With DFT (PBE), we obtain for Hf3GeO8 in #65 a calculated band gap of 1.52 eV. With HSE06@PBE, we obtain for Cd3In2GeO8 in Cm (on the lattice of Cd3In2SiO8) a calculated band gap of 1.51 eV. With DFT-LDA, we obtain for MoSTe in #160 a calculated band gap of 0.00 eV. Experiment gives PbO (P4/nmm) a band gap of 1.96 eV (α, direct). With DFT-LDA, we obtain for alpha-PbO in P4/nmm a calculated band gap of 1.23 eV. Calculations on MnFePd6 in #123 (-0.75% (001) biaxial strain) with RPBE yield a calculated band gap of 0.00 eV. Experimentally, unstrained TiO2 (anatase, I41/amd) has a band gap of 3.2 eV (bulk). With GW (G₀W₀@PBEsol), we obtain for TiO2 (anatase) (-0.75% strain applied along the [001] axis) a calculated band gap of 3.58 eV. With HSE06@PBE, we obtain for Li8PbO6 in #148 a calculated band gap of 4.05 eV. As measured, unstrained AlN (P63mc) has a band gap of 6.0 eV (direct). Calculations on wurtzite AlN (+1.6% strain along [0001], no Poisson relaxation) with DFT (PBE) yield a calculated band gap of 3.94 eV. Calculations on Ni3Cu in #47 with AM05 yield a calculated band gap of 0.00 eV. Calculations on GaVTe4 in #10 with DFT (r2SCAN) yield a calculated band gap of 0.00 eV. Calculations on Pb2ZnSeTe2 in #156 (at 1.5 GPa) with DFT (PBE) (remark: doubtful: the gap is so narrow that the bands may be crossed or inverted) yield a calculated band gap of 0.11 eV. Calculations on TiNiCuZn in #99 with DFT (r2SCAN) yield a calculated band gap of 0.00 eV. With HSE06@PBE, we obtain for Ga2AlPAs2 in Cm (-1% biaxial strain in the (001) plane) a calculated band gap of 1.98 eV. Calculations on InGaAsSb in R3m (-4.5% biaxial strain in the (0001) plane, other dimensions held) with PBE+D3(BJ) yield a calculated band gap of 0.00 eV. With PBEsol0, we obtain for CsPbClI2 in #47 a calculated band gap of 3.71 eV. Calculations on a sheet of ZrPtS2Se2 (+3% uniaxial strain in its plane, at right angles to a shortest lattice vector) with WC yield a calculated band gap of 0.53 eV. Calculations on Li16Nb2N8O in #148 (+0.75% (11-20) biaxial strain) with DFT (PBE) yield a calculated band gap of 3.44 eV. With mBJ, we obtain for Na2CaSnO4 in #12 (-0.8% (010) biaxial strain) (remark: doubtful) a calculated band gap of 0.25 eV. With DFT (PBE), we obtain for Nb2CSi in #59 (at 6 GPa) a calculated band gap of 0.00 eV. Calculations on ordered Ta0.25Nb0.75 in #225 (in the TaW3 lattice) with DFT (r2SCAN) yield a calculated band gap of 0.00 eV. Calculations on B2 RuHf in #221 with DFT (PBEsol) yield a calculated band gap of 0.00 eV. With DFT (PBEsol), we obtain for ordered Ta0.4Nb0.6C in #71 (-1.5% strain applied along the [100] axis) a calculated band gap of 0.00 eV. Calculations on MgSn5O6 in Pm (at 2.5 GPa) with DFT-LDA yield a calculated band gap of 0.73 eV. Experiment gives unstrained Sb2SeTe2 (R-3m) a band gap of 0.34 eV (296 K, optical transmission). With hybrid DFT (HSE06), we obtain for tetradymite-type Sb2SeTe2 in R-3m (-1.6% biaxial strain in the (0001) plane) a calculated band gap of 0.00 eV. With DFT (r2SCAN), we obtain for AuSiAs in #216 (in the NiSiAs lattice) a calculated band gap of 0.00 eV. With HSE06@PBE, we obtain for TeSe5 in #5 a calculated band gap of 0.63 eV. Measurements on unstrained ZnO (wurtzite, P63mc) find a band gap of 3.37 eV. With DFT (r2SCAN), we obtain for BCT-ZnO (-1% strain applied along the [001] axis) a calculated band gap of 1.12 eV. Experiment gives Si0.5Ge0.5 (alloy, amorphous) an optical gap of 1.43 eV (film, hydrogenated a-Si,Ge:H, about 50 at.% Ge, magnetron sputtered, Tauc plot). With DFT (PBE), we obtain for SiGe in Amm2 (-1.2% biaxial strain in the (100) plane) a calculated band gap of 0.37 eV. With DFT (PBEsol), we obtain for CsAlSiO4 in #173 a calculated band gap of 4.73 eV. Experiment gives unstrained ZnTe (cubic, F-43m) a band gap of 2.26 eV (300 K). With PBE0, we obtain for cubic ZnTe (+0.8% strain applied along the [001] axis) a calculated band gap of 2.47 eV. Calculations on CsB2C6 in #38 (+1.6% strain applied along the [010] axis) with DFT (r2SCAN) yield a calculated band gap of 0.00 eV. In experiments on unstrained PbSe0.5Te0.5 (alloy, Fm-3m), the band gap is 0.3 eV (300 K, optical gap). Calculations on ordered PbSe0.5Te0.5 in #166 (-1% (0001) biaxial strain) with DFT (PBEsol) yield a calculated band gap of 0.26 eV.